First-principles data

BLYP gives a lead substitutional on tin in La<sub>2</sub>SnGe<sub>2</sub> (#127) (1 in every 6 substituted) a N(E) within ~0.4 eV of E<sub>F</sub> of 0.468 states/eV per atom.

HSE06 hybrid DFT gives a freestanding sheet of In<sub>2</sub>Ga<sub>4</sub>Te<sub>5</sub>Se a length of lattice vector a of 4.122 Å, a unit-cell edge length b of 24.28 Å and a distance between the outermost atomic planes of 5.400 Å.

HSE06 hybrid DFT predicts that a neutral lanthanum-on-silver antisite in La<sub>2</sub>AgGa<sub>2</sub> (#12) (30-atom simulation cell, with respect to the elemental phases) (remark: doubtful: it includes the strain energy of another functional's geometry) has a ΔE<sub>f</sub> of 1.03 eV.

r2SCAN meta-GGA gives a neutral missing oxygen atom (site 1 of 3) in Sr<sub>2</sub>PbSnO<sub>6</sub> (#14) (supercell of 40 atoms) a computed largest E<sub>g</sub> near the Fermi energy of 1.256 eV and a computed HOMO-LUMO gap of 1.256 eV.

vdW-DF-cx predicts that Al3Ga2N3As2 (C2) (remark: doubtful: it includes the strain energy of another functional's geometry) has a ΔE<sub>mix</sub> vs. C2 Ga<sub>5</sub>N<sub>3</sub>As<sub>2</sub> and C2 Al<sub>5</sub>N<sub>3</sub>As<sub>2</sub> of 36.18 meV atom⁻¹.

r2SCAN meta-GGA gives Lu substituting for La (12-fold site) in La5Ag2Sn (I4/mcm) (1 in 20) a N(E) within ~0.4 eV of E<sub>F</sub> of 1.128 states/eV per atom.

PET-OMat-S (machine-learned potential) predicts that YAgS<sub>2</sub> (#113) has a Voigt–Reuss–Hill shear modulus of 31.58 GPa, a VRH-averaged elastic modulus E of 81.31 GPa, a C11 of 104.4 GPa, a C12 of 50.93 GPa, a C13 of 44.34 GPa and a C33 of 89.17 GPa.

GGA-PBEsol predicts that YH<sub>2</sub>Cl(11-20) (#191) (15.2 Å thick film) has an ionization potential of 4.48 eV.

GGA-PBEsol gives a neutral copper-on-nickel antisite in NiCu<sub>2</sub>Al (#8) (supercell of 36 atoms) a N(E) within ~0.4 eV of E<sub>F</sub> of 0.464 states/eV per atom.

PET-OMAD-S (machine-learned potential) gives Ba<sub>2</sub>SrWO<sub>6</sub>(010) (#12) (6.0 Å thick film) a specific surface energy of 0.81 J/m².

r2SCAN+SOC gives Ti<sub>2</sub>NbCN<sub>2</sub>(110) (#107) (10.7 Å thick film) a computed energy band gap of 0.00 eV.

r2SCAN meta-GGA predicts that a neutral strontium-on-barium antisite (12-fold site) in 6H-Ba<sub>3</sub>SrTa<sub>2</sub>O<sub>9</sub> (supercell of 30 atoms) has an average outward relaxation of the first-neighbor shell around the defect of -0.006 Å and a maximum displacement of a host atom from its unrelaxed position of 0.141 Å.

vdW-DF-cx gives MnFeGe (#62) a N(E) within ~0.4 eV of E<sub>F</sub> of 0.587 states/eV per atom, a spin polarisation in the vicinity of the Fermi level of -46.19 % and a maximum local spin moment of 2.939 Bohr magnetons.

r2SCAN+SOC predicts that a zinc substitutional on arsenic in Cu<sub>3</sub>AsS<sub>4</sub> (#215) (1 in every 8 substituted) has a N(E) within ~0.4 eV of E<sub>F</sub> of 0.410 states/eV per atom.

Experimentally, LaSi (Pnma) has a Debye temperature of 317 K (ceramic, calorimetric, heat capacity). MACE-MPA-0 (machine-learned potential) predicts that lanthanum monosilicide (LaSi) (#63) has a Voigt–Reuss–Hill shear modulus of 42.69 GPa, a VRH-averaged elastic modulus E of 103.8 GPa, a Hill-averaged Poisson ratio of 0.216, a polycrystalline longitudinal sound velocity of 4.639 km s⁻¹, a speed of sound (shear waves, polycrystal) of 2.791 km s⁻¹ and a θ<sub>D</sub> from elastic constants of 313.0 K.

HSE06 hybrid DFT predicts that a neutral titanium-on-niobium antisite in TiNbMoGa (#99) (supercell of 32 atoms) has a N(E) within ~0.4 eV of E<sub>F</sub> of 0.362 states/eV per atom.

DFT-LDA gives a phosphorus substitutional on oxygen (site 2 of 3) in lead(II) titanate (PbTiO<sub>3</sub>) (#15) (1 in every 24 substituted) a total spin moment m<sub>s</sub> of the cell of 1 Bohr magnetons and a maximum local spin moment of 0.693 Bohr magnetons.

HSE06 hybrid DFT predicts that Au<sub>2</sub>Ga<sub>5</sub> (#15) (remark: doubtful: it includes the strain energy of another functional's geometry) has an E<sub>form</sub> of -0.13 eV atom⁻¹.

rev-vdW-DF2 gives Ta<sub>3</sub>W<sub>2</sub>Mo<sub>2</sub>(100) (#2) (8.1 Å thick film) a work function Φ of 4.28 eV.

PET-OMAD-S (machine-learned potential) predicts that Zr<sub>3</sub>CAs (#63) has an E<sub>form</sub> of -1.06 eV atom⁻¹.

HSE06 hybrid DFT gives YNiSi (#109) a N(E) within ~0.4 eV of E<sub>F</sub> of 0.500 states/eV per atom.

rVV10 gives an antimony substitutional on selenium (site 1 of 2) in Sn<sub>3</sub>S<sub>4</sub>Se<sub>2</sub> (#156) (1 in every 14 substituted) a total spin moment m<sub>s</sub> of the cell of 0.990 Bohr magnetons and a maximum local spin moment of 0.181 Bohr magnetons.

r2SCAN+D3(BJ)-ATM gives Cs<sub>3</sub>H<sub>2</sub>F(001) (#71) (6.5 Å thick film) an ionization potential of 3.03 eV.

HSE06 hybrid DFT gives a bismuth substitutional on silicon in FeAl<sub>3</sub>Si<sub>2</sub> (#60) (1 in every 8 substituted) a N(E) within ~0.4 eV of E<sub>F</sub> of 0.175 states/eV per atom.